We ran AM05 on K₂HfPoO₆ (Fm3̄m) and found that its mean atomic volume is 14 A^3/atom. We ran DFT-PBEsol on NbAs (Cmcm) and found that its bulk modulus B is 175 GPa. When NbAs (tetragonal, I41md) is measured, the bulk modulus is 179.6 GPa (powder, 300 K, high-pressure XRD). When CFN (I4mm) (at 2 GPa) is calculated with HSE06+D3, the mean atomic volume is 14 A^3/atom. When InGaAs2 (R-3m) is calculated with DFT-r2SCAN, the mean atomic volume is 21 A^3/atom. When Ba₆NiAu (P3̄1c) (on the lattice of Ba6NiCu) is calculated with DFT-r2SCAN, the mean nearest-neighbor separation is 3.128 angstrom and the ⟨d⟩ from the Au site to its 6 NNs is 3.279 angstrom. When CuCrO4 (Cmcm) (+0.8% uniaxial strain along [100]) is calculated with DFT-PBEsol, the spin polarization around the Fermi energy is -49.82 %, the maximum site-projected spin moment is 0.574 μB, the energy relative to the unstrained structure is 0.315 meV atom⁻¹ and the uniaxial stress (tension positive) is 1.128 GPa. We ran PBEsol+DMFT on Co₆BGa₂ (P6̄2m) and found that its largest paramagnetic-state d-shell local moment at long times is 0.627 μB, its max. d-shell μ_inst is 1.516 μB and its quasiparticle mass enhancement is 1.976. When CaPdCuGa2 (I-4m2) (at 2.5 GPa) is calculated with DFT-r2SCAN, the mean atomic volume is 18 A^3/atom. When MnCo₃Ni₁₂ (P4/mmm) is calculated with BEEF-vdW, the computed energy gap is 0.0 eV. When Mn₂FeAl (Fm3̄m) is calculated with TM (remark: not the ground state), the formation enthalpy is -0.1 eV/atom. When Sb₄Te₃ (R3̄m) (-1.5% uniaxial strain along [11-20]) is calculated with DFT-PBEsol, the mean atomic volume is 31 A^3/atom. We ran DFT-PBEsol on MnNi6Ga (P4/mmm) (-2.4% uniaxial strain along [001], other dimensions held) and found that its near-Fermi-level density of states (DOS, window half-width ≈ 0.2 eV) is 0.970 states/eV per atom, its spin polarization around the Fermi energy is -11.04 %, its maximum site-projected spin moment is 2.959 μB, its MAE (positive for easy axis) is -0.014 meV atom⁻¹, its MCA energy density (+ easy axis, − easy plane) is -0.218 MJ/m³ and its orbital magnetic moment of the most magnetic element is 0.013 μB. We ran HSE03 on Ti₂Mo₃ (R3̄m) and found that its mean atomic volume is 16 A^3/atom. When Ti₃Ru₂Cu (I4/mmm) (I4/mmm order with 56% unlike pairs) is calculated with DFT-PBEsol, the formation enthalpy is -0.5 eV/atom. We ran DFT-HSE06 on P2-NaCoO₂ and found that its computed smallest valence-to-conduction band gap at the same k-point is 4.153 eV. We ran rVV10 on Ga₄Te₂SeS (R3m) and found that its elastic stiffness c33 is 35.59 GPa, its elastic stiffness c44 is 10.20 GPa and its Voigt-Reuss-Hill Poisson ratio ν_VRH is 0.262. When HfAu₄Cd (C2/m) is calculated with MACE-MPA-0 (machine-learned potential), the mean atomic volume is 19 A^3/atom. When CO2 (P42/mnm) (at 1.5 GPa) is calculated with PBEsol+D3, the lowest zone-center optical phonon frequency (negative if imaginary) is 120.6 1/cm. When COS (R3m) (+2% biaxial strain in the (10-10) plane, other dimensions held) is calculated with DFT (LDA), the CBM effective mass is 1.32 m0. When Mg2Hg2ZnS5 (R3m) is calculated with DFT-HSE06, the D_calc is 4.789 g/cm^3, the mean nearest-neighbor separation is 2.454 angstrom, the length of lattice vector a is 4.045 angstrom, the c-axis lattice parameter is 49.58 angstrom and the ⟨d⟩ from the S site to its 4 NNs is 2.480 angstrom. When KTlCl₄ (I4₁/a) is calculated with evGW@r²SCAN, the computed energy gap is 6.1 eV. When Ni₇Ag₄ (C2/m) (on the lattice of Pt7Ag4) is calculated with DFT-PBEsol, the total magnetic moment per atom is 0.3 Bohr magnetons per atom. We ran DFT-r2SCAN on Cd3AsCl3 (Pm) and found that its bulk modulus B is 14 GPa. We ran SevenNet-0 (machine-learned potential) on chalcopyrite ZnGeAs₂ (+1% biaxial strain in the (100) plane) and found that its mean atomic volume is 24 A^3/atom. In experiments on unstrained ZnGeAs2 (I-42d), the volume is 22.40 Å³/atom (diffraction). When Li₂SOH₂ (P1) (P1 order with 58% unlike pairs) is calculated with AM05 (remark: doubtful: it includes the strain energy of another functional's geometry), the energy per atom referenced to the Pmn21 atomic arrangement is 20.63 meV atom⁻¹. When CsAg₂AuS₂ (C2/c) is calculated with MS-B86bl, the computed smallest valence-to-conduction band gap at the same k-point is 2.126 eV. When Zn4O3Se (I-42m) is calculated with DFT-PBEsol, the D_calc is 5.790 g/cm^3, the mean nearest-neighbor separation is 2.042 angstrom, the length of lattice vector a is 4.874 angstrom, the c-axis lattice parameter is 9.379 angstrom and the ⟨d⟩ from the Se site to its 4 NNs is 2.364 angstrom. When Pb₄GaTaO₈ (Cmmm) is calculated with DFT (LDA), the hole eff. mass (directional harmonic avg.) is 0.441 m0. When Nb₃TaVN₅ (Cm) (+1% biaxial strain in the (001) plane) is calculated with DFT-r2SCAN (remark: doubtful: the average over energy may be far from the value at the Fermi level itself, and can even change the other way), the near-Fermi-level density of states (DOS, window half-width ≈ 0.2 eV) is 0.098 states/eV per atom. When TaCo₄Cu (F4̄3m) (+4.5% biaxial strain in the (001) plane, other dimensions held) is calculated with PBEsol+DMFT, the computed energy gap is 0.0 eV. We ran optB88-vdW on NaHg₂GaS₄ (Ama2) and found that its CBM effective mass is 0.09 m0. When KNa₅As₂ (Immm) is calculated with WC, the mean atomic volume is 31 A^3/atom.